At the PBEsol level, Y2InGa3N6 [P31m] shows a lattice parameter along the a axis of 5.945 angstrom, a c of 5.548 angstrom, a ρ_calc of 5.728 g/cm3 and an avg. NN distance rNN of 2.008 angstrom.
According to PBE+D3(BJ), ZrPt3Se8 [P2/m] has a lattice parameter along the a axis of 6.371 angstrom, a lattice parameter b of 3.751 angstrom, a c of 10.73 angstrom, a ρ_calc of 8.472 g/cm3, an avg. NN distance rNN of 2.551 angstrom and an interaxial angle β in the conventional cell of 90.78 deg.
According to r²SCAN, TaVNbCN2 [Amm2] (biaxially strained by -3% in the (010) plane) has a lattice parameter along the a axis of 5.480 angstrom, a lattice parameter b of 9.228 angstrom, a c of 4.963 angstrom, a ρ_calc of 9.656 g/cm3, an avg. NN distance rNN of 2.047 angstrom and a shortest Ta–neighbor distance in the first coordination shell of 2.112 angstrom.
At the PBE level, a sheet of Sb2Te3 shows a lattice parameter along the a axis of 4.301 angstrom, an avg. NN distance rNN of 3.047 angstrom, a geometric thickness (center to center of the outermost atoms) of 7.403 angstrom, a shortest Sb–neighbor distance in the first coordination shell of 3.012 angstrom and a maximum distance from Sb to its first-shell neighbors of 3.186 angstrom.
At the r²SCAN level, a sheet of ordered GaSe0.25S0.75 (uniaxial strain εyy = +1.6%, y in-plane and ⊥ shortest lattice vector) shows a lattice parameter along the a axis of 3.632 angstrom, a lattice parameter b of 6.405 angstrom, an avg. NN distance rNN of 2.359 angstrom, a geometric thickness (center to center of the outermost atoms) of 4.679 angstrom, a shortest S–neighbor distance in the first coordination shell of 2.341 angstrom and a maximum distance from S to its first-shell neighbors of 2.367 angstrom.
At the PBEsol level, ordered Ga0.5Al0.5N [Cm] (uniaxially strained by +0.5% along [010]) shows a lattice parameter along the a axis of 16.32 angstrom, a lattice parameter b of 3.162 angstrom, a c of 5.089 angstrom, a ρ_calc of 4.733 g/cm3, an avg. NN distance rNN of 1.905 angstrom and a shortest Ga–neighbor distance in the first coordination shell of 1.936 angstrom.
At the PBE+U level, V2AlO5 [Cmcm] shows a lattice parameter along the a axis of 3.780 angstrom, a lattice parameter b of 9.737 angstrom and a c of 9.595 angstrom.
According to PBE, Sr2Zr2OSe5 [Amm2] (P = 3 GPa) has a lattice parameter along the a axis of 6.148 angstrom, a lattice parameter b of 7.051 angstrom, a c of 11.55 angstrom, a ρ_calc of 5.099 g/cm3, an avg. NN distance rNN of 2.592 angstrom and a shortest Sr–neighbor distance in the first coordination shell of 3.191 angstrom.
Measurements on unstrained EuBi2O4Br (P4/mmm) find a = 3.901, c = 9.179 Å (diffraction). According to PBE, EuBi2O4Br [P4/mmm] (biaxially strained by -1.2% in the (001) plane) has a lattice parameter along the a axis of 3.902 angstrom, a c of 9.494 angstrom, a ρ_calc of 8.200 g/cm3, an avg. NN distance rNN of 2.430 angstrom, a shortest Bi–neighbor distance in the first coordination shell of 2.250 angstrom and a maximum distance from Bi to its first-shell neighbors of 2.250 angstrom.
According to PBE, Li2ZrMoO6 [R3] has a lattice parameter along the a axis of 5.222 angstrom, a c of 14.03 angstrom, a ρ_calc of 4.467 g/cm3, an avg. NN distance rNN of 1.948 angstrom, a shortest Zr–neighbor distance in the first coordination shell of 1.996 angstrom and a maximum distance from Zr to its first-shell neighbors of 1.996 angstrom.
Experiment gives PbHfO3 (Pbam) a = 5.84, b = 11.7, c = 8.19 Å (single crystal, 295 K, single-crystal X-ray diffraction, on the paper's own axes). At the PBE level, PbHfO3 [Pbam] (-0.5% uniaxial strain along [010]) shows a lattice parameter along the a axis of 5.909 angstrom, a lattice parameter b of 11.72 angstrom, a c of 8.250 angstrom, a ρ_calc of 10.09 g/cm3, an avg. NN distance rNN of 2.164 angstrom and a shortest Hf–neighbor distance in the first coordination shell of 2.045 angstrom.
According to PBEsol, Ni3Cu3Sn2 [R3m] (P = 10 GPa) has a lattice parameter along the a axis of 4.118 angstrom, a c of 20.23 angstrom, a ρ_calc of 10.13 g/cm3, an avg. NN distance rNN of 2.512 angstrom, a shortest Ni–neighbor distance in the first coordination shell of 2.505 angstrom and a maximum distance from Ni to its first-shell neighbors of 2.548 angstrom.
According to PBEsol, NaYBi6 [P4/mmm] has a lattice parameter along the a axis of 4.818 angstrom, a c of 9.987 angstrom, a ρ_calc of 9.782 g/cm3, an avg. NN distance rNN of 3.407 angstrom, a shortest Na–neighbor distance in the first coordination shell of 3.407 angstrom and a maximum distance from Na to its first-shell neighbors of 3.482 angstrom.
According to PBEsol, YSc3O6 [R3] (uniaxially strained by +0.8% along [0001]) has a lattice parameter along the a axis of 5.473 angstrom, a c of 14.56 angstrom, a ρ_calc of 4.216 g/cm3, an avg. NN distance rNN of 2.097 angstrom, a shortest Y–neighbor distance in the first coordination shell of 2.177 angstrom and a maximum distance from Y to its first-shell neighbors of 2.420 angstrom.
According to PBEsol, La2ScAlO6 [P4/mmm] has a lattice parameter along the a axis of 3.928 angstrom, a c of 7.725 angstrom, a ρ_calc of 6.208 g/cm3, an avg. NN distance rNN of 2.068 angstrom, a shortest Al–neighbor distance in the first coordination shell of 1.813 angstrom and a maximum distance from Al to its first-shell neighbors of 1.964 angstrom.
According to PBEsol, Ba2ZrSnO6 [P4/mmm] has a lattice parameter along the a axis of 4.169 angstrom, a c of 8.269 angstrom, a ρ_calc of 6.708 g/cm3 and an avg. NN distance rNN of 2.241 angstrom.
According to PBE, PdNi3 [R-3m] (FM spin arrangement) has a lattice parameter along the a axis of 2.605 angstrom, a c of 49.79 angstrom, a ρ_calc of 9.620 g/cm3 and an avg. NN distance rNN of 2.521 angstrom.
Measurements on MnTiO3 (R-3) find a = 5.155, c = 14.18 Å (pyrophanite, ilmenite type, 298 K, X-ray diffraction) and a density of 4.605 g/cm³ (pyrophanite, ilmenite type, 298 K, X-ray diffraction). According to PBE, pyrophanite (MnTiO3) [R-3] has a lattice parameter along the a axis of 5.148 angstrom, a c of 14.35 angstrom, a ρ_calc of 4.561 g/cm3 and an avg. NN distance rNN of 1.937 angstrom.
At the PBE level, Dy2Co3Cu9Si7 [P-6] shows a lattice parameter along the a axis of 9.307 angstrom and a c of 3.799 angstrom.
According to PBE, Pb2SnTiO6 [Pmm2] (biaxially strained by +0.8% in the (001) plane) has a lattice parameter along the a axis of 3.906 angstrom, a lattice parameter b of 7.809 angstrom, a c of 4.871 angstrom, a ρ_calc of 7.567 g/cm3, an avg. NN distance rNN of 2.046 angstrom and a shortest Ti–neighbor distance in the first coordination shell of 1.733 angstrom.
According to PBEsol, NbSiC2 [P3m1] (uniaxially strained by +1.5% along [1-100]) has a lattice parameter along the a axis of 3.221 angstrom, a c of 16.44 angstrom, a ρ_calc of 4.935 g/cm3, an avg. NN distance rNN of 1.957 angstrom, a shortest Nb–neighbor distance in the first coordination shell of 2.036 angstrom and a maximum distance from Nb to its first-shell neighbors of 2.159 angstrom.
According to PBE, Zr2Mo3C3Sn2 [P3m1] (P = 12 GPa) has a lattice parameter along the a axis of 3.263 angstrom, a c of 18.11 angstrom, a ρ_calc of 7.397 g/cm3, an avg. NN distance rNN of 2.241 angstrom, a shortest Zr–neighbor distance in the first coordination shell of 2.771 angstrom and a maximum distance from Zr to its first-shell neighbors of 3.263 angstrom.
According to PBEsol, ordered Sn0.5Ge0.5Se [R-3m] (biaxially strained by -1% in the (0001) plane) has a lattice parameter along the a axis of 4.017 angstrom, a c of 20.18 angstrom, a ρ_calc of 6.170 g/cm3, an avg. NN distance rNN of 2.830 angstrom, a shortest Sn–neighbor distance in the first coordination shell of 2.940 angstrom and a maximum distance from Sn to its first-shell neighbors of 2.940 angstrom.
At the PBEsol level, Fe2CoPdNi4 [Pmmm] shows a lattice parameter along the a axis of 3.526 angstrom, a lattice parameter b of 3.605 angstrom, a c of 7.052 angstrom, a ρ_calc of 9.483 g/cm3, an avg. NN distance rNN of 2.469 angstrom and a shortest Ni–neighbor distance in the first coordination shell of 2.451 angstrom.
At the PBEsol level, MgAg2SnS4 [I-4] shows a lattice parameter along the a axis of 5.741 angstrom, a c of 11.26 angstrom, a ρ_calc of 4.358 g/cm3 and an avg. NN distance rNN of 2.446 angstrom.
At the PBE+U level, CaNi3Pt4O12 [Im-3] shows a lattice parameter along the a axis of 7.611 angstrom.
At the PBEsol level, TaNbW2 [P2/m] shows a lattice parameter along the a axis of 2.777 angstrom, a lattice parameter b of 4.528 angstrom, a c of 5.317 angstrom, a ρ_calc of 16.17 g/cm3 and an avg. NN distance rNN of 2.771 angstrom.
According to PBE+U, Gd4Co2In5 [P2/m] has a lattice parameter along the a axis of 7.735 angstrom, a lattice parameter b of 3.657 angstrom, a c of 9.528 angstrom and an interaxial angle β in the conventional cell of 95.10 deg.
At the PBE level, ScInGa2O6 [R3] (+0.75% biaxial strain in the (0001) plane) shows a lattice parameter along the a axis of 5.292 angstrom, a c of 14.13 angstrom, a ρ_calc of 5.743 g/cm3, an avg. NN distance rNN of 2.009 angstrom, a shortest Sc–neighbor distance in the first coordination shell of 2.075 angstrom and a maximum distance from Sc to its first-shell neighbors of 2.225 angstrom.
As measured, unstrained InTe (tetragonal, I4/mcm) has a density of 6.29 g/cm³. According to PBE+D3(BJ), InTe [P-6m2] (+1.5% biaxial strain in the (0001) plane) has a lattice parameter along the a axis of 4.374 angstrom, a c of 17.07 angstrom, a ρ_calc of 5.694 g/cm3, an avg. NN distance rNN of 2.824 angstrom, a shortest Te–neighbor distance in the first coordination shell of 2.864 angstrom and a maximum distance from Te to its first-shell neighbors of 2.867 angstrom.
At the PBE level, ZrHf2TiS8 [C222] shows a lattice parameter along the a axis of 7.078 angstrom, a lattice parameter b of 11.11 angstrom, a c of 7.084 angstrom, a ρ_calc of 4.486 g/cm3, an avg. NN distance rNN of 2.477 angstrom and a shortest Hf–neighbor distance in the first coordination shell of 2.519 angstrom.
In experiments on unstrained CuZr (amorphous), the density is 7.404 g/cm³. In experiments on unstrained CuZr (CsCl type, Pm-3m), a = 3.262 Å. According to PBEsol, B2 CuZr (biaxially strained by +1% in the (111) plane) has a lattice parameter along the a axis of 3.236 angstrom, a ρ_calc of 7.584 g/cm3, an avg. NN distance rNN of 2.766 angstrom, a shortest Cu–neighbor distance in the first coordination shell of 2.766 angstrom, a maximum distance from Cu to its first-shell neighbors of 2.815 angstrom and a lattice strain Δd/d0 of the (111) planes of -0.947 %.